Simulation summary

We ran PBE on orthorhombic IrSi5Sr2 (space group Amm2, no. 38) and found that its mean atomic volume is 20.1 Å³ per atom.
We ran r2SCAN+U on orthorhombic Ac2AlO6Ti (space group Cmmm, no. 65) and found that its mean atomic volume is 12.3 Å³ per atom.
When alpha-molybdenum trichloride is calculated with r2SCAN+D4, the mean atomic volume is 23.1 Å³ per atom. Measurements on MoCl3 (C2/m) find a volume of 22.22 Å³/atom (diffraction).
When tetragonal GdRhS2 (space group P4/mmm, no. 123) is calculated with PBE, the mean atomic volume is 19.4 Å³ per atom.
When PON (space group Pca21) is calculated with r2SCAN+D4, the mean atomic volume is 11.7 Å³ per atom.
When rhombohedral P2Sn2Sr (space group R-3m, no. 166) is calculated with r2SCAN, the mean atomic volume is 26.2 Å³ per atom.
When trigonal Ir2Ru2Zn (space group P-3m1, no. 164) is calculated with r2SCAN, the mean atomic volume is 13.8 Å³ per atom.
When tetragonal F6MnPd2 (space group P42/mnm, no. 136) is calculated with HSE06, the mean atomic volume is 13.9 Å³ per atom.
We ran r2SCAN+U on NiFeOF3 (space group P-421m) and found that its mean atomic volume is 11.0 Å³ per atom.
We ran r2SCAN+U on melilite-type Be2GeLa2O7 (ISPIN = 1) and found that its mean atomic volume is 12.2 Å³ per atom. In experiments on Be2GeLa2O7 (P-421m), the volume is 12.26 Å³/atom (diffraction).
We ran r2SCAN on tetragonal Ga4Li3 (space group P-4m2, no. 115) and found that its mean atomic volume is 15.9 Å³ per atom.
When BaYFe2O5 (space group Pmma) is calculated with r2SCAN, the mean atomic volume is 12.8 Å³ per atom. In the lab, BaYFe2O5 (Pmma) shows a volume of 12.97 Å³/atom (diffraction).
We ran r2SCAN on KYPt2As2 (space group P63/mmc) and found that its mean atomic volume is 23.2 Å³ per atom.
We ran r2SCAN on MnFeO3 (space group I4/m) and found that its mean atomic volume is 12.2 Å³ per atom.
We ran r2SCAN+U on orthorhombic Cs3F9V2 (space group Ama2, no. 40) and found that its mean atomic volume is 19.9 Å³ per atom.
When BaRu4Si2B2 (space group P-4) is calculated with PBE, the mean atomic volume is 15.7 Å³ per atom.